C6H6N4O4 (Cc): theory against experiment

### Volume
| source | value | notes |
|---|---|---|
| r²SCAN+rVV10 | 8.85 Å³/atom | calculated |
| measured | 9.33 Å³/atom | 90 K, diffraction |